DFT results

anti-K2NiF4-type Ca4Bi2O by r2SCAN+rVV10 => volume 26 Å³/atom
ordered Mg0.75Hg0.25Te (space group P-43m, no. 215) by r2SCAN+rVV10 => lattice thermal conductivity along a at 300 K by the Boltzmann equation in r2SCAN 2.26 W/(m K), lattice thermal conductivity along b at 300 K by the Boltzmann equation in r2SCAN 2.26 W/(m K), lattice thermal conductivity along c at 300 K by the Boltzmann equation in r2SCAN 2.26 W/(m K), free path beyond which half of the heat is carried at 300 K by the Boltzmann equation in r2SCAN 21.2 nm, mean lattice thermal conductivity with one isotope of each element at 300 K by the Boltzmann equation in r2SCAN 2.31 W/(m K), share of the heat-carrying phonons' scattering that is by four-phonon collisions at 300 K by the Boltzmann equation in r2SCAN 26.0 %
Sr4(CN2)N2 (space group Pnma, no. 62) by HSE06 hybrid DFT => theoretical least direct gap 2.31 eV, theoretical band gap with spin-orbit coupling 2.21 eV, density 4.08 g/cm³, energy above competing phases -2 meV/atom
K2CdGeS4 (space group I-42m, no. 121) by r2SCAN meta-GGA => volume 25 Å³/atom
inverse trirutile Cr2TeO6 by r2SCAN+U, at 300 K with vibrations => volume at 300 K with vibrations by r2SCAN+U 10.53 Å³ per atom; vs observed: volume = 10.35 Å³/atom (diffraction)
Lu2RuCu3Si4 (space group P-4m2) by r2SCAN, Reuss's bound at 300 K => Reuss bulk modulus at 300 K by r2SCAN 132.8 GPa
Ag2MgSiSe3S (space group Pc) by DD-r2SCANH with spin-orbit coupling => excess of the least direct gap over the band gap by DD-r2SCANH 0.14 eV
perovskite CaSnO3 by r2SCAN meta-GGA (remark: without LO-TO splitting) => top optical phonon 725 cm-1
wurtsalt ZnZrN2 by a photodiode's simulation (drift-diffusion, with HSE06's gap and AMSET on r2SCAN's bands) (remark: for evenly absorbed light, since the calculation absorbs none) => photodiode bandwidth 12.67 GHz, saturation current density 10646.7 A/cm²
Sr3Cu2O4Cl2 (space group I4/mmm, no. 139) by HSE06, on the structure from r2SCAN => electronic permittivity 4.12
MgCd3S4 (space group P-43m) by HSE06 with spin-orbit coupling => density-of-states mass of the n side's electrons 0.22 mₑ, theoretical excess of its least direct gap over that gap 0.00 eV
HoBiS3 (space group R3c) by Boltzmann equation in the hybrid HSE06 => share of the lattice thermal conductivity that is tunnelling between modes at 300 K by the Boltzmann equation in HSE06 16.37 %, ratio of the best direction's lattice thermal conductivity to the worst's at 300 K by the Boltzmann equation in HSE06 1.13, lattice thermal conductivity in its worst direction at 300 K by the Boltzmann equation in HSE06 1.48 W/(m K), mean width of the phonons, as a share of their frequency, at 300 K by the Boltzmann equation in HSE06 5.06 %, mean lattice thermal conductivity in HSE06 at 300 K 1.54 W/(m K)
AgCuCdGeSe4 (space group I-4) by r2SCAN meta-GGA => density 5.66 g/cm³, energy above competing phases 7 meV/atom, cohesive energy 3.12 eV/atom
LuCuS2 (space group P3m1, no. 156) by r2SCANh => theoretical band gap 2.3 eV
AuI2 (space group P-1, no. 2) by HSE06 hybrid DFT => theoretical band gap 0.5 eV
ordered CdSe0.5S0.5 (space group I-42d, no. 122), carriers: both by PBEsol, with the gap widened to HSE06's => electronic permittivity with the gap widened to HSE06's 5.8, static permittivity with the gap widened to HSE06's 9.7